First-principles data

DFT-HSE06 run on PtSe2 (space group R-3m), sheet, 1 layer finished: theoretical band gap = 1.93 eV; vs measured: PtSe2 (1T monolayer, P-3m1): band gap 2.0 eV (monolayer, film, 77 K, scanning tunnelling spectroscopy)
DFT-PBEsol run on (001) NbO₂ surface (space group P2₁/c, #14), 10.1 Å thick finished: theoretical band gap = 0.35 eV; vs measured: bulk NbO2 (I41/a): band gap 0.88 eV
HISS run on (100) CrRu₃ surface (space group Imm2, #44), 8.0 Å thick finished: theoretical band gap = 0.00 eV
DFT-HSE06 run on (110) Sc₈Y surface (space group I4/mmm, #139), 13.8 Å thick finished: theoretical band gap = 0.00 eV
DFT-PBEsol run on CaTiF6 (space group Fm-3m) finished: theoretical band gap = 4.89 eV
PBEsol+DMFT run on (112̄0) HgMnSe₂ surface (space group R3̄m, #166), 8.4 Å thick finished: theoretical band gap = 0.00 eV
DFT-HSE06 run on BCuIr (space group Fdd2, #43) finished: theoretical band gap = 0.00 eV
DFT-r2SCAN run on (101̄1) Ir₄Ni surface (space group R3̄m, #166), 7.0 Å thick finished: theoretical band gap = 0.00 eV